| crystal | symmetry | system | theory | remark | result | observed |
|---|---|---|---|---|---|---|
| beta-InSe | P63/mmc | +1.5% biaxial strain in the (0001) plane | PBE+D3(BJ) | - | lowest optical phonon at the zone centre (negative if imaginary) 17.84 cm⁻¹ | - |
| 6H-SiC | - | started as P63mc | non-SCC DFTB (tight binding) | - | energy relative to the R3m structure -1.82 meV/atom | - |
| Sr2ZnS3 | Pnma | - | DFT (PBE) | - | volume 24.0 Å³ per atom | - |
| rocksalt GeS | Fm-3m | - | MS2 | doubtful: it includes the strain energy of another functional's geometry | energy relative to the Pnma structure 67.90 meV/atom | - |
| GeBi2Te4 | I-4m2 | at 2 GPa | DFT (PBEsol) | - | volume 31.1 Å³ per atom | GeBi2Te4 (R-3m) at ambient pressure: volume 29.61 Å³/atom (diffraction) |
| ordered Ge2.5Sn0.5N4 | I-4 | - | rev-vdW-DF2 | doubtful | hole mass (harmonic mean over directions) 1.730 m_e | - |
| Pb2TiSnO6 | P4/mmm | - | DFT (PBE) | without LO-TO splitting | highest zone-center phonon 740 cm⁻¹ | - |
| ordered ZnGa0.5In1.5O4 | R-3m | +1.2% biaxial strain in the (0001) plane | DFT (PBEsol) | - | energy relative to the unstrained cell 2.631 meV/atom; mean in-plane stress, positive in tension 3.349 GPa | - |
| SrHF | F-43m | - | DFT-LDA | - | lowest optical phonon at the zone centre (negative if imaginary) 236.0 cm⁻¹; mean electronic relative permittivity 2.887; long-wavelength refractive index (mean over directions) 1.699; birefringence (extraordinary less ordinary index) 0.000 | - |
| ordered MgHf0.5Zr0.5O3 | P4/mmm | - | MACE-MPA-0 (machine-learned potential) | - | formation energy -2.67 eV per atom | - |
| Ga2Al5As5Sb2 | R3m | - | DFT (PBEsol) | - | lattice constant a 4.102 Å; lattice constant c 70.33 Å; density 4.338 g/cm³; mean distance to the nearest neighbour 2.486 Å | - |
| ordered In0.25Ga0.75S | P3m1 | on the lattice of InGa3Se4 | PBE+D3 | - | hole mass (harmonic mean over directions) 0.549 m_e | - |
| ordered MnGeSe1.5Te0.5 | Pm | -2.4% uniaxial strain along [100], other dimensions held | rev-vdW-DF2 | - | magnetic moment 1.19 μB per atom | - |
| NiAs-type TiAs | - | +0.8% biaxial strain in the (0001) plane | PET-MAD-S 1.6 (machine-learned potential) | - | volume 17.9 Å³ per atom | - |
| Zr4WC5 | R-3m | +3% uniaxial strain along [0001], other dimensions held | DFT (PBEsol) | - | mean distance to the nearest neighbour 2.303 Å; shortest distance from W to its first shell of neighbours 2.232 Å; longest distance from W to its first shell of neighbours 2.232 Å | - |
| layered LiNbO2 | - | -1% biaxial strain in the (11-20) plane | DFT (PBEsol) | - | static dielectric constant 14.0 | - |
| MoFeNi2P2 | Amm2 | +2% biaxial strain in the (001) plane | DFT (PBE) | - | density of states within about 0.4 eV of the Fermi level 0.625 states/eV per atom; spin polarisation near the Fermi level -31.55 %; largest spin moment on one atom 2.125 μB | - |
| Fe2Co3Ni3 | R-3m | - | PW91 | - | density of states within about 0.2 eV of the Fermi level 1.385 states/eV per atom; spin polarisation near the Fermi level -78.16 %; largest spin moment on one atom 2.736 μB | - |
| GaTe | - | two-dimensional crystal, +2.4% biaxial strain in its plane | PET-OMat-S+D3(BJ) (machine-learned potential) | - | lowest optical phonon at the zone centre (negative if imaginary) 40.57 cm⁻¹ | - |
| cubic RbCaBr3 | - | - | r2SCAN meta-GGA | - | theoretical smallest direct gap 5.117 eV | - |
| PbSrHf2O6 | P4/mmm | at 3 GPa | PET-OMat-S (machine-learned potential) | - | shear modulus (Hill average) 95.88 GPa; Young's modulus (Hill average) 243.7 GPa; elastic constant C11 353.1 GPa; elastic constant C12 89.19 GPa; elastic constant C13 88.86 GPa; elastic constant C33 353.4 GPa | - |
| SrGa2TiO6 | P4/mmm | - | r2SCAN meta-GGA | - | volume 10.8 Å³ per atom | - |
| Li4HgGeO4 | C2/m | - | MACE-MPA-0 (machine-learned potential) | - | volume 11.4 Å³ per atom | - |
| KCr3O8 | C2/m | +2% uniaxial strain along [001] | DFT (PBEsol) | - | lattice constant a 8.594 Å; lattice constant b 5.402 Å; lattice constant c 7.771 Å; density 2.982 g/cm³; mean distance to the nearest neighbour 1.765 Å; shortest distance from Cr to its first shell of neighbours 1.608 Å | KCr3O8 (C2/m): a = 8.572, b = 5.463, c = 7.623 Å (X-ray powder diffraction, on the paper's own axes) |
| TaNiAl2 | I-4m2 | - | DFT (PBE) | - | theoretical band gap 0.00 eV | - |
| Li2TiWO6 | R3 | at 9 GPa | DFT (PBEsol) | - | theoretical band gap 3.57 eV | - |
| CdMnSe2 | I-42d | - | SevenNet-0 (machine-learned potential) | - | formation energy -0.53 eV per atom | - |
| alpha-quartz SiO2 | - | - | DFT (PBEsol) | - | lowest optical phonon at the zone centre (negative if imaginary) 120.6 cm⁻¹; mean electronic relative permittivity 2.480; long-wavelength refractive index (mean over directions) 1.575; birefringence (extraordinary less ordinary index) 0.009 | electronic permittivity 2.4 (α-quartz), refractive index 1.553 (quartz, at 589.3 nm, 293 K), size of the birefringence 0.009 (quartz, approximate value) |
| Ge3Pb5C5Sn3 | P3m1 | - | rSCAN | - | density of states within about 0.4 eV of the Fermi level 0.281 states/eV per atom | - |
| ordered Mg0.25Cd0.375Hg0.375S | P222 | - | DFT (PBE) | - | electron effective mass 0.12 electron masses | - |
| BaPbSn2O6 | Amm2 | -4.5% biaxial strain in the (100) plane | PET-OMat-S (machine-learned potential) | - | volume 13.7 Å³ per atom | - |
| ordered Cd0.25Zn0.75S0.75Se0.25 | P3m1 | - | PBE+D3(BJ) | - | hole mass (harmonic mean over directions) 0.347 m_e | - |